Simulation summary

## Nb2PdTe4 [C2/m]
HISS results
N(E) within ~0.2 eV of EF: 0.352 states/eV per atom

## trigonal Mn2N [P-31m, trigonal]
DFT-r2SCAN results
N(E) within ~0.2 eV of EF: 0.399 states/eV per atom
spin polarization near EF: -5.46 %
polycrystalline shear modulus in the Voigt-Reuss-Hill approximation: 118.9 GPa
Hill-averaged Young's modulus: 300.8 GPa
C11: 362.8 GPa
C12: 134.6 GPa

## orthorhombic Ge2H6O2S [Cmcm, orthorhombic]
optB88-vdW results
CBM effective mass: 0.79 m0

## orthorhombic O2S [Aea2, orthorhombic], pressurized to 2 GPa
PBEsol+D3 results
volume per atom: 13.5 Å³ per atom
experimental value: O2S (Aea2) at ambient pressure: volume = 18.45 Å³/atom (143 K, diffraction)